layered hexagonal aluminum nitride (101̄0) surface, 17.2 Å thin film | PBEsol | electron affinity χ: 2.8 eV; vs measured: AlN (phase not stated): electron affinity = 1.9 eV (clean surface, approximate)
In₂GaAs₃ (P3m1) | HSE06 | theoretical minimum vertical band gap: 0.182 eV
SiGe (112̄0) surface (P6̄m2), H-passivated thin film, t = 9.8 Å | PBE (remark: doubtful: it includes the strain energy of another functional's geometry) | surface energy γ relative to the bulk crystal and gas-phase H₂: 0.249 J/m²
rocksalt titanium carbide (001) surface, 10.7 Å thin film | r²SCAN+rVV10 (remark: doubtful: it includes the strain energy of another functional's geometry) | surface energy γ: 2.1 J/m²; vs measured: TiC (Fm-3m): mean surface energy = 1.19 J/m² (polycrystal)
Be₃Ni (I4/mmm), point defect Hᵢ×, supercell size: 36 atoms, chemical potential limit: Be-rich | r²SCAN (remark: doubtful: it includes the strain energy of another functional's geometry) | energy of formation: 0.7 eV
Hf₂CoAuSn₂ (112̄0) surface (R3m), 6.6 Å thin film | LDA (remark: doubtful: it includes the strain energy of another functional's geometry) | surface energy γ: 2.1 J/m²
O3-potassium chromium disulfide | PW91 | maximum atom-resolved spin moment: 2.777 μ_B; vs measured: ordered moment = 3.04 μB (for Cr, by neutron scattering)
niobium pentoxide (Nb₂O₅), point defect V_Nb× (5-fold site) in a sheet, periodic cell with 28 atoms | PBEsol | total spin magnetic moment of the cell: 3 μ_B | maximum atom-resolved spin moment: 0.593 μ_B
W2MoSi6 (C222), neutral W-on-Mo antisite, 36-atom cell, from the pure elements | PET-OMAD-S+D3(BJ) (machine-learned potential) | energy of formation: 0.6 eV
Ge₂Si₃ (P1̄), point defect Cuᵢ×, periodic cell with 30 atoms | GFN1-xTB (tight binding) | theoretical largest eigenvalue gap in the neighborhood of the Fermi level: 0.288 eV | theoretical E_gap (HOMO-LUMO): 0.000 eV
galena (lead sulfide), (001) face, 8.9 Å thin film | MACE-MPA-0 (machine-learned potential) | surface energy γ: 0.3 J/m²
Lu₂ScTaO₇ (Ama2) | MACE-MPA-0 (machine-learned potential) | transverse acoustic velocity vT in polycrystalline form: 3.233 km/s | θD from the mean sound velocity: 461.3 K
In₂Ga₃N₂As₃ (100) surface (Imm2), 3.9 Å thin film | PBE | surface energy γ: 0.4 J/m²
ZnS2 (Pa-3), (001) surface, 12.0 Å film | PBE | avg. NN distance rNN: 2.209 Å | film thickness measured between the outermost atomic centers: 10.47 Å | minimum nearest-neighbour distance: 2.082 Å
Au₉HgSn₂ (100) surface (C2), 13.2 Å thin film | r²SCAN | workfunction: 4.6 eV
Hf₂ZrGa (Pmm2) | r²SCAN | a-axis length: 3.145 Å | b: 4.962 Å | lattice constant c: 5.265 Å | calculated density: 10.47 g cm⁻³ | avg. NN distance rNN: 2.998 Å | Ga–neighbour distance averaged over the 12 closest atoms: 3.069 Å
V₂Mn (P3̄m1) | LDA (VWN) | density of states within about 0.2 eV of the Fermi energy: 0.759 states/eV per atom | mean carrier speed at the Fermi energy: 4.060 10⁵ m/s
CdAl₂HfO₆ (112̄0) surface (P3̄m1), 5.1 Å thin film | HSE06@PBE | theoretical Eg: 4.0 eV
La-123 (Ba₂LaCu₃O₇) (Pmmm), point defect N_O (site 2 of 4), N doping level: 7.14% | PBEsol | density of states within about 0.4 eV of the Fermi energy: 0.377 states/eV per atom
ZrSnO₄ (I4₁/a) | SevenNet-l3i5 (machine-learned potential) | V/N: 12 Å³/atom
MgAu₂TiGe₂ (112̄0) surface (R3m), 4.3 Å thin film | PBEsol | avg. NN distance rNN: 2.517 Å | film thickness measured between the outermost atomic centers: 3.106 Å | minimum nearest-neighbour distance: 2.454 Å
Ti2HfCN2 (I4/mmm), (110) surface, 4.4 Å film | PET-OMAD-S (machine-learned potential) | surface energy γ: 1.5 J/m²
tetragonal perovskite barium titanate, point defect Tiᵢ×, 40-atom supercell at -1% (001) epitaxial strain | PBE | maximum atom-resolved spin moment: 0.773 μ_B
MgTa2O6 (P42/mnm), (001) surface, 18.4 Å film | PBEsol | electron affinity χ: 4.8 eV